First-principles data

With PBEsol, we obtain for Au (at 3 GPa) a c44 of 41.72 GPa, a Voigt-Reuss-Hill Poisson ratio ν_VRH of 0.432, an isotropic aggregate V_P of 3.432 km s⁻¹, a polycrystalline shear wave velocity of 1.188 km s⁻¹ and a θ_D^el of 157.3 K. When Au (Fm-3m) at ambient pressure is measured, the C44 is 42.4 GPa (single crystal, 300 K), the Poisson's ratio is 0.42 (hard drawn), the longitudinal speed of sound is 3.24 km/s (polycrystal, 295 K), the transverse speed of sound is 1200 m/s, or 1.2 km/s (293 K, hard-drawn) and the Debye temperature is 175 K (resistivity, electrical conductivity).
With PET-OMAD-S (machine-learned potential), we obtain for In2PN (P-4m2) a c44 of 41.00 GPa, a Voigt-Reuss-Hill Poisson ratio ν_VRH of 0.311, a theoretical Vickers hardness (H_v, empirical model) of 5.927 GPa, an isotropic aggregate V_P of 5.019 km s⁻¹, a polycrystalline shear wave velocity of 2.626 km s⁻¹ and a θ_D^el of 322.1 K.
With PET-MAD-S 1.6 (machine-learned potential), we obtain for Sr2PBr (R-3m) a c44 of 20.08 GPa, a Voigt-Reuss-Hill Poisson ratio ν_VRH of 0.246, an isotropic aggregate V_P of 3.997 km s⁻¹, a polycrystalline shear wave velocity of 2.319 km s⁻¹ and a θ_D^el of 241.8 K.
Calculations on TiPtRuNb (P4mm) with PET-MAD-S 1.6 (machine-learned potential) yield a c44 of 72.23 GPa, a Voigt-Reuss-Hill Poisson ratio ν_VRH of 0.363, an isotropic aggregate V_P of 4.761 km s⁻¹, a polycrystalline shear wave velocity of 2.208 km s⁻¹ and a θ_D^el of 296.3 K.
Calculations on Ga2AlP2Sb (P3m1) with PET-OMAD-S (machine-learned potential) yield a c44 of 32.83 GPa, a Voigt-Reuss-Hill Poisson ratio ν_VRH of 0.276, a theoretical Vickers hardness (H_v, empirical model) of 5.428 GPa, an isotropic aggregate V_P of 5.221 km s⁻¹, a polycrystalline shear wave velocity of 2.905 km s⁻¹ and a θ_D^el of 339.9 K.
With r²SCAN, we obtain for β′-CuZn a c44 of 98.92 GPa, an intraband plasma frequency ω_p (isotropic average) of 9.892 eV, a direction-averaged ρλ of 7.101 10⁻¹⁶ Ω m² and a Voigt-Reuss-Hill Poisson ratio ν_VRH of 0.361. In experiments on CuZn (Pm-3m), the C44 is 82.4 GPa (single crystal) and the Poisson's ratio is 0.356 (298 K, adiabatic, Hill average of single-crystal elastic constants, ultrasonic).
With PBEsol, we obtain for WGe2Ru (Fm-3m) a c44 of 36.71 GPa, a Voigt-Reuss-Hill Poisson ratio ν_VRH of 0.396, an isotropic aggregate V_P of 4.842 km s⁻¹, a polycrystalline shear wave velocity of 2.007 km s⁻¹ and a θ_D^el of 278.6 K.
Calculations on Cu2KSe2 (I4/mmm) with PET-OMAD-S (machine-learned potential) yield a c44 of 16.92 GPa, a Voigt-Reuss-Hill Poisson ratio ν_VRH of 0.310, an isotropic aggregate V_P of 3.400 km s⁻¹, a polycrystalline shear wave velocity of 1.783 km s⁻¹ and a θ_D^el of 216.4 K.
With PBEsol, we obtain for wurtzite ZnTe (P6_3mc) a c44 of 19.52 GPa, a Voigt-Reuss-Hill Poisson ratio ν_VRH of 0.296, an isotropic aggregate V_P of 3.781 km s⁻¹, a polycrystalline shear wave velocity of 2.034 km s⁻¹ and a θ_D^el of 222.8 K. As measured, ZnTe (F-43m) has a Poisson's ratio of 0.3 (isotropic average of measured elastic constants), a longitudinal speed of sound of 3.8 km/s (298 K) and a Debye temperature of 219.3 K (calorimetric, extrapolated to 0 K).
Calculations on FeTi2 (I4/mcm) with PET-OMAD-S (machine-learned potential) yield a c44 of 19.02 GPa and a Voigt-Reuss-Hill Poisson ratio ν_VRH of 0.414.
With PBE+D3(BJ), we obtain for GaBNAs (P-6m2) (+1% biaxial strain in the (0001) plane) a c44 of 8.98 GPa, an E_strain of 4.600 meV/atom and a Voigt-Reuss-Hill Poisson ratio ν_VRH of 0.232.
With PET-OMAD-S (machine-learned potential), we obtain for SnPb2S2Se (P-3m1) a c44 of 46.02 GPa, a Voigt-Reuss-Hill Poisson ratio ν_VRH of 0.297, an isotropic aggregate V_P of 3.461 km s⁻¹, a polycrystalline shear wave velocity of 1.859 km s⁻¹ and a θ_D^el of 209.0 K.